Simulation summary

Ca3MgTe4 (Pm-3m)
functional: DFT (r2SCAN)
average electron effective mass: 0.17 m₀

MgZnO₂ (I4₁/amd), (001) plane strained biaxially by -1.5%
functional: SCAN
calculated smallest valence-to-conduction band gap at the same k-point: 3.813 eV
measured: MgZnO2 (alloy, P63mc): band gap 4.5 eV (film)

W2IrNi (Pmm2)
functional: DFT (LDA)
D(E) averaged from about 0.2 eV below to about 0.2 eV above E_F: 0.629 states/eV per atom
avg. Fermi velocity v_F: 4.454 10⁵ m/s

Zn₃Se₂S (Cmc2₁)
functional: Stillinger-Weber (force field)
enthalpy of mixing ΔH_mix from the P63mc end members ZnS and ZnSe: 4.722 meV per atom

PtNiCuAl3 (P3m1)
functional: MACE-MPA-0 (machine-learned potential)
cell volume per atom: 13.2 Å³/atom

Sr₄As₂ClBr (P2/m)
functional: vdW-DF3-opt1
calculated smallest valence-to-conduction band gap at the same k-point: 1.214 eV

titanite-type CaSi₂O₅ (C2/c)
functional: MS1
cell volume per atom: 10.2 Å³/atom
measured: volume 10.00 Å³/atom (diffraction)

sphalerite-type CdTe, +2% [001] uniaxial strain
functional: DFT (LDA)
calculated smallest valence-to-conduction band gap at the same k-point: 0.360 eV
measured: unstrained CdTe (sphalerite, F-43m): band gap 1.5 eV (at Γ)

Al2ScPd2 (C2/m)
functional: DFT-PBEsol
cell volume per atom: 16.5 Å³/atom

SiGe (P4₃22), +2.4% [001] uniaxial strain
functional: hybrid DFT (HSE06)
calculated smallest valence-to-conduction band gap at the same k-point: 1.001 eV

BeCdSSe (Pmm2)
functional: vdW-DF3-opt1
cell volume per atom: 20.4 Å³/atom

Mg₄La₂ZnHg₃ (Amm2)
functional: optB86b-vdW
D(E) averaged from about 0.4 eV below to about 0.4 eV above E_F: 0.728 states/eV per atom

γ-Ni₂SiO₄, (111) plane strained biaxially by -1.5%
functional: DFT-PBEsol
max. atomic spin moment m_s: 1.581 μB
energy difference ΔE with respect to the unstrained lattice: 4.398 meV per atom
average in-plane normal stress (+ tensile, − compressive): -5.142 GPa
measured: Ni2SiO4 (Pnma): ordered moment 2.08 μB (for Ni, the larger of two sites' moments, at 2 K, by neutron diffraction, on a powder)

GeSi₇ (I4̄2m), +3% equibiaxial strain in (001), other strain components zero
functional: Tersoff (force field)
energy difference ΔE with respect to the unstrained lattice: 22.83 meV per atom
average in-plane normal stress (+ tensile, − compressive): 5.633 GPa

Cu5Pd (R32)
functional: PBEsol+SOC
D(E) averaged from about 0.2 eV below to about 0.2 eV above E_F: 0.347 states/eV per atom

In₆BiSb₂Te₂Se (C2/m)
functional: GAM
ΔE_f: 0.03 eV atom⁻¹